Formula & Symmetry & experimental value & Functional & Theoretical E_gap [eV] \\
\hline
PuO2(OH)2 & C2/m & - & HSE06 & 3.15 \\
Rb3Sr2RuO6 & C2/m & - & HSE06 & 3.04 \\
K4SrU3O12 & Im-3m & - & HSE06 & 4.00 \\
SrTiV2O8 & P-3m1 & - & r2SCAN & 2.67 \\
PbCrO4 (lead chromate) & Pnma & PbCrO4 (P21/c): optical gap 2.3 eV (at room temperature, by optical absorption, on a natural crystal) & HSE06 & 2.93 \\
Cd2NiPaO6 & C2/m & - & HSE06 & 2.12 \\
C34H20N2O8 & P-1 & - & r2SCAN+rVV10 & 0.96 \\
Cu2CoF6 & Cc & - & HSE06 & 3.18 \\
LaCrTeO6 & P-31c & - & HSE06 & 4.50 \\
LaScRuGe2 & I-4m2 & - & r2SCAN & 0.00 \\
Tl2Se5 & C2/m & - & HSE06 & 0.75 \\
PuHfO3 & Pnma & - & HSE06 & 1.28 \\
CsKReF6 & P-31c & - & HSE06 & 4.23 \\
Ba2Ag2CoO2Se2 & I4/mmm & band gap 1.49 eV (optical) & r2SCAN & 1.20 \\
Nb3Cr2Ru & P4/mmm & - & r2SCAN & 0.00 \\
CoIrAs6 & C2/m & - & HSE06 & 0.34 \\